CuAu-type NbIr; LAK; C33 442 GPa; C44 120 GPa; C66 46.6 GPa
orthorhombic perovskite SrHfO$_3$ (Pnma, #62); LAK; lattice parameter along the a axis 5.836 Å; b-axis length 8.220 Å; c-axis length 5.808 Å; vs measured: a = 5.765, b = 8.134, c = 5.752 Å (powder, neutron diffraction, on the paper's own axes)
LaOBr (P4/nmm, #129); PBE (remark: it relaxed far from the starting structure); lattice parameter along the a axis 4.086 Å; c-axis length 8.845 Å; vs measured: a = 4.145, c = 7.359 Å (PbFCl type)
δ-YH2 (Fm-3m); HSEsol; atomic volume 11.4 Å³/atom; vs measured: volume 11.71 Å³/atom (diffraction)
LaOs2 (P63/mmc); HSE06+D3; magnetization M 0.11 Bohr magnetons per atom
osbornite (TiN); PET-OMATPES (a learned potential that was trained on r²SCAN), at its own relaxed structure and not DFT's; E$_{form}$ -1.92 eV per atom; vs measured: formation enthalpy -336 kJ/mol (NaCl type, 298 K)
Nb$_3$Se$_5$Cl$_7$ (P2$_1$/m, #11); PBE (remark: it relaxed far from the starting structure); lattice parameter along the a axis 9.131 Å; b-axis length 12.645 Å; c-axis length 8.575 Å; beta 106.37 deg
CoB (Pnma); HSEsol; theoretical bandgap energy 0.00 eV; vs measured: band gap 0 eV (a metal, no gap)
CsCl-type TlI (Pm-3m); OFR2; E$_{form}$ -0.66 eV per atom; vs measured: TlI (Cmcm): formation enthalpy -124 kJ/mol
CdI2-type MgI2 (P-3m1); PBEsol; theoretical min. direct gap 3.69 eV
Tl$_3$PS$_4$ (Pnma, #62); BEEF-vdW; theoretical min. direct gap 2.49 eV; vs measured: band gap 2.2 eV (from P K emission and absorption edges, error 0.3 eV, X-ray emission and absorption)
BiSbTeSe$_2$ (R3m, #160); PBEsol; static dielectric constant ε$_0$ 79.4; vs measured: BiSbTeSe2 (alloy, R-3m): static permittivity 200 (in the basal plane, Drude-Lorentz fit of far-infrared reflectivity)
MnPSe$_3$ (R$\bar{3}$, #148), geometry optimized at the r²SCAN+rVV10 level; PBEsol with ACBN0's U's; theoretical bandgap energy 2.04 eV; vs measured: band gap 2.5 eV
orthorhombic perovskite LaGaO$_3$; HSEsol; theoretical min. direct gap 5.75 eV; vs measured: band gap 4.4 eV
rock-salt CaSe (Fm$\bar{3}$m, #225); revTPSS; B$_0$ 50 GPa; vs measured: bulk modulus 51 GPa
C15b ZrNi$_5$; OFR2; magnetization M 0.10 Bohr magnetons per atom
alpha-AgGaO$_2$; optB88-vdW; polycrystalline shear modulus G 46.6 GPa; isotropic modulus of elasticity E 126 GPa; ν$_{iso}$ 0.353; C11 231 GPa; C12 83.6 GPa; C13 72.2 GPa
Cs$_2$AgBiBr$_6$ double perovskite; vdW-DF-cx (remark: without LO-TO splitting); maximum zone-center phonon frequency (no LO-TO splitting) 175 cm^-1; vs measured: highest zone-centre phonon 177.3 cm⁻¹ (single crystal, multi-wavelength Raman spectroscopy)
CdSiO3 (P21/c); PBE0; lattice parameter along the a axis 6.987 Å; b-axis length 7.284 Å; c-axis length 15.148 Å; beta 95.08 deg; vs measured: a = 6.946, b = 7.256, c = 15.07 Å (on the paper's own axes)
orthorhombic YFeO3 (Pnma); PBEsol; lattice parameter along the a axis 5.601 Å; b-axis length 7.512 Å; c-axis length 5.210 Å; vs measured: a = 5.594, b = 7.612, c = 5.281 Å (orthorhombic perovskite, powder, 300 K, Pnma setting, XRD Rietveld refinement, on the paper's own axes)
Tl$_2$CeP$_2$S$_7$ (P2$_1$/c, #14); rev-vdW-DF2; atomic volume 25.2 Å³/atom; vs measured: volume 25.06 Å³/atom (175 K, diffraction)
grossite CaAl$_4$O$_7$; r²SCANh; atomic volume 12.3 Å³/atom; vs measured: volume 12.42 Å³/atom (295 K, diffraction)
stibnite Sb2S3 (Pnma); revPBE+D3 (remark: the highest polar mode's); ω$_{TO}$(Γ) 327 cm^-1
Li$_2$GeO$_3$ (Cmc2$_1$, #36); revPBE; atomic volume 11.4 Å³/atom; vs measured: volume 10.66 Å³/atom (diffraction)